Crystal	Space group	Case	Functional	Remark	Electron affinity [eV]	measured
(010)-oriented In3AsSb2 surface	Imm2, No. 44	13.8 Å thick film	PBE+D3	-	4.25	-
Sb4AsTe4Br	Cm	sheet, 1 layer	DFT-HSE06	doubtful	4.49	-
GaAlPSb	P3m1	(11-20) surface, 4.1 Å film	DFT-PBEsol	-	3.93	-
α-alane (aluminum trihydride)	-	(11-20) surface, 4.5 Å thick film	revPBE+D3(BJ)	-	3.41	-
Cd2AsPSe6	-	2D sheet	DFT (LDA)	doubtful	4.86	-
(110)-oriented zinc telluride surface	-	8.7 Å thick film	HSE06@PBE	-	3.21	ZnTe (F-43m): electron affinity 3.53 eV
hafnium(IV) selenide	P63/mmc, No. 194	2D sheet, 3L	PBE+D3(BJ)	-	5.61	-
Pt4SeS7	P3m1	sheet, 1 layer	PBE+D3(BJ)	doubtful	4.60	-
(11-20)-oriented thallium indium sulfide-II surface	R-3m, No. 166	7.7 Å thick film	DFT-PBE	-	4.43	-
(101)-oriented Na4SSe surface	P4/mmm, No. 123	7.7 Å thick film	PBE+D3(BJ)	-	1.75	-
indium gallium nitride (InGaN2)	I-42d, No. 122	(110) surface, 3.4 Å thick film	PBE0@PBE	-	3.67	-
CdCl2-type CoCl2	R-3m	sheet, 1 layer	PBEsol0	-	3.80	-
alumotantite (aluminum orthotantalate)	-	(010) surface, 16.9 Å thick film	DFT-PBE	-	3.75	-
Mg2SnSiN4	I-4	(100) surface, 11.8 Å film	PBE+D3	-	4.82	-
(11-20)-oriented In5P3As2 surface	R3m, No. 160	8.4 Å thick film	DFT-PBEsol	-	4.01	-
In2BAs3	Imm2	(100) surface, 9.8 Å film	PW91	-	4.03	-